Calculated properties

InS (Pnnm), +1.5% shear strain between [010] and [001] by GLLB-SC → conduction-band effective mass 0.39 m0; vs observed: unstrained InS (orthorhombic, Pnnm): electron mass = 0.4 m_e
ordered Ba0.8Ca0.2O (I4/m) by rSCAN (remark: doubtful) → conduction-band effective mass 0.56 m0
RhTeBr (C2/m) by rMS-RPBEl (remark: doubtful) → conduction-band effective mass 0.41 m0
YMg2SbO6 (R3), +1.2% [0001]/[1-100] shear strain by HSEsol → conduction-band effective mass 0.42 m0
ZnS (P63mc) by GGA-PBEsol → conduction-band effective mass 0.17 m0; vs observed: ZnS (F-43m): electron mass = 0.2 m_e (infrared cyclotron resonance in pulsed fields)
Al2BaO4 (P6_322), +2.4% (0001) biaxial strain by r²SCAN → conduction-band effective mass 0.45 m0
Ga4In2TeS3Se2 (Cm), +3% [010]/[001] shear strain by rev-vdW-DF2 → conduction-band effective mass 0.21 m0
BiRb3As6Se12 (P-3), lattice parameters set to K3BiAs6Se12 values by MS1 → conduction-band effective mass 0.39 m0